Calculated properties

Q: What does r2SCAN+rVV10 give for ordered Si<sub>0.5</sub>Ge<sub>2.5</sub>C in P3m1, trigonal?
A: The V/N is 18.1 Å3/atom.

Task: estimate the PBE result for Al<sub>3</sub>P<sub>2</sub>As in Pmm2, orthorhombic.
Answer: electron band mass 0.31 m_e

Task: estimate the rev-vdW-DF2 result for Si<sub>5</sub>O<sub>6</sub> in P2<sub>1</sub>/c, monoclinic.
Answer: mass density 3.461 g/cm³, average nearest-neighbor distance ⟨d<sub>NN</sub>⟩ 1.759 Å, lattice parameter a 10.75 Å, length of lattice vector b 4.117 Å, cell parameter along the c axis 5.173 Å and conventional-cell β 97.63 degrees

Task: estimate the PBE result for TaZrSi<sub>2</sub> in Pmmm, orthorhombic (at 12 GPa).
Answer: d<sub>max</sub> from Ta to its first coordination shell 2.627 Å and volumetric change -7.257 %

Q: What does PBE give for ordered Cd<sub>0.5</sub>Hg<sub>0.5</sub>Te in R3m, rhombohedral?
A: The frequency of the lowest Γ-point optical mode (negative values denote imaginary frequencies) is 23.47 cm^-1.

Q: What does LDA give for WSe2 in Pa-3?
A: The near-Fermi-level density of states (DOS, window half-width ≈ 0.4 eV) is 1.087 states/eV per atom and the energy relative to the 2H phase is 646.6 meV atom⁻¹.

Q: What does PBEsol give for TiSnBa<sub>2</sub>O<sub>6</sub> in P4/mmm, tetragonal (-1% biaxial strain in the (110) plane) (remark: doubtful)?
A: The reciprocal of the direction-averaged inverse hole effective mass is 1.134 m_e.

Q: What does GFN1-xTB (tight binding) give for Ga<sub>3</sub>PAs<sub>2</sub> in Imm2, orthorhombic (-2.25% uniaxial strain along [001], other dimensions held) (remark: without LO-TO splitting)?
A: The highest phonon wavenumber at q = 0 (without LO–TO splitting) is 321 cm^-1.

Task: estimate the PBEsol result for Ta2NbN3 in P-6.
Answer: mass density 12.22 g/cm³, average nearest-neighbor distance ⟨d<sub>NN</sub>⟩ 2.074 Å, lattice parameter a 5.187 Å, cell parameter along the c axis 2.896 Å and mean Nb-site bond distance (CN = 6) 2.165 Å

Q: What does PBEsol0 give for lead telluride (PbTe) in Fm-3m, cubic (on the lattice of SnTe)?
A: The computed minimum direct energy gap is 1.157 eV.
Experiment gives unstrained PbTe (rocksalt, Fm-3m) a smallest direct gap of 0.32 eV (300 K, direct).

Q: What does r²SCAN give for Cr<sub>2</sub>Nb<sub>2</sub>CN in P4mm, tetragonal (-3% uniaxial strain along [100])?
A: The V/N is 11.1 Å3/atom.

Task: estimate the LDA result for lithium fluoride (LiF) in Fm-3m, cubic (at 6 GPa).
Answer: computed minimum direct energy gap 9.697 eV
Experiment gives LiF (Fm-3m) at ambient pressure a band gap of 14.2 eV (bulk).

Task: estimate the PBE+D3(BJ) result for 2H-zinc sulfide.
Answer: frequency of the lowest Γ-point optical mode (negative values denote imaginary frequencies) 78.22 cm^-1

Q: What does PBE give for Zr<sub>2</sub>Rb<sub>2</sub>O<sub>5</sub> in P4/mmm, tetragonal?
A: The Hill-averaged shear modulus G<sub>H</sub> is 40.66 GPa, the isotropic Young's modulus in the Voigt–Reuss–Hill (VRH) scheme is 104.9 GPa, the elastic stiffness c11 is 162.6 GPa, the elastic stiffness c12 is 113.0 GPa and the elastic stiffness c13 is 40.78 GPa.

Q: What does HSE03 give for a nanosheet of BiSbSe<sub>3</sub> (remark: doubtful)?
A: The E<sub>vac</sub> − E<sub>CBM</sub> is 4.85 eV.

Q: What does PET-OMat-S (machine-learned potential) give for ordered Na<sub>0.25</sub>Cs<sub>0.75</sub>Br<sub>0.25</sub>I<sub>0.25</sub>Cl<sub>0.5</sub> in P4/mmm, tetragonal?
A: The elastic stiffness c44 is 3.96 GPa.

Task: estimate the MACE-MPA-0 (machine-learned potential) result for beta-lithium gallate.
Answer: E<sub>f</sub> -2.17 eV per atom

Q: What does rVV10 give for hafnium tetrachloride (HfCl<sub>4</sub>) in P2/c, monoclinic?
A: The V/N is 26.7 Å3/atom.
In the lab, HfCl4 (P2/c) shows a volume of 27.35 Å³/atom (diffraction).

Task: estimate the PBE result for AlGaNAs in P3m1, trigonal.
Answer: near-Fermi-level density of states (DOS, window half-width ≈ 0.2 eV) 0.148 states/eV per atom and average Fermi velocity 4.049 10⁵ m/s

Task: estimate the WC result for Mo<sub>5</sub>W in P2/m, monoclinic.
Answer: near-Fermi-level density of states (DOS, window half-width ≈ 0.2 eV) 0.587 states/eV per atom

Task: estimate the rSCAN result for a sheet of SnGeS2TeSe.
Answer: computed E<sub>g</sub> 0.00 eV

Task: estimate the SevenNet-l3i5 (machine-learned potential) result for TaNb<sub>2</sub>TiO<sub>8</sub> in Pm, monoclinic (-1.6% biaxial strain in the (010) plane).
Answer: elastic strain energy 5.514 meV atom⁻¹ and direction-averaged in-plane stress σ<sub>ip</sub> (positive for tension) -4.575 GPa

Q: What does LDA give for ZnAu<sub>3</sub> in R-3m, rhombohedral?
A: The V/N is 15.9 Å3/atom.
Measurements on ZnAu3 (Cmce) find a volume of 16.26 Å³/atom (diffraction).

Q: What does PBEsol give for FeBiI in Pmn21 (-2.25% uniaxial strain along [001], other dimensions held)?
A: The net magnetization is 0.52 Bohr magnetons per atom.

Task: estimate the r²SCAN result for Mg2ZnO3 in P-3m1 (+2% biaxial strain in the (0001) plane).
Answer: V/N 11.4 Å3/atom

Q: What does PBEsol give for Cu<sub>2</sub>Ni<sub>3</sub>Co<sub>2</sub> in Cm, monoclinic?
A: The shortest center-to-vertex distance in the Cu coordination polyhedron is 2.450 Å and the d<sub>max</sub> from Cu to its first coordination shell is 2.549 Å.

Task: estimate the HSE06@PBE result for ordered Mg<sub>0.75</sub>Zn<sub>0.25</sub>O in Pm-3m, cubic.
Answer: computed E<sub>g</sub> 4.00 eV

Q: What does PBEsol give for tetragonal strontium magnesium tungstate?
A: The computed E<sub>g</sub> is 3.02 eV.
Experiment gives it an optical gap of 3.6 eV (onset of absorption, approximate).

Task: estimate the PET-OMat-S (machine-learned potential) result for AlTlSSe in R3m, rhombohedral.
Answer: frequency of the lowest Γ-point optical mode (negative values denote imaginary frequencies) 37.94 cm^-1

Task: estimate the PBEsol result for 2H-BaMnO3 in P63/mmc (at 4.5 GPa) (remark: not the ground state).
Answer: lattice parameter a 5.579 Å, cell parameter along the c axis 4.794 Å, mass density 6.175 g/cm³, average nearest-neighbor distance ⟨d<sub>NN</sub>⟩ 2.072 Å, shortest center-to-vertex distance in the Ba coordination polyhedron 2.793 Å and d<sub>max</sub> from Ba to its first coordination shell 2.972 Å
As measured, BaMnO3 (BaNiO3 type, P63/mmc) at ambient pressure has a = 5.7, c = 4.8 Å (low-temperature form). As measured, BaMnO3 (β, hexagonal, P63/mmc) at ambient pressure has a density of 6.07 g/cm³ (pycnometry).

Task: estimate the PBE+D3(BJ) result for ordered In<sub>0.25</sub>Ga<sub>0.75</sub>Se<sub>0.5</sub>S<sub>0.5</sub> in P3m1, trigonal (+3% biaxial strain in the (0001) plane, other dimensions held).
Answer: computed E<sub>g</sub> 0.46 eV

Task: estimate the HSE06@PBE result for ordered Mg<sub>0.2</sub>Zn<sub>0.8</sub>O in Imm2, orthorhombic.
Answer: computed minimum direct energy gap 2.865 eV
Experiment gives Mg0.2Zn0.8O (alloy, Fm-3m) a smallest direct gap of 4.73 eV (film, abstract says band gap).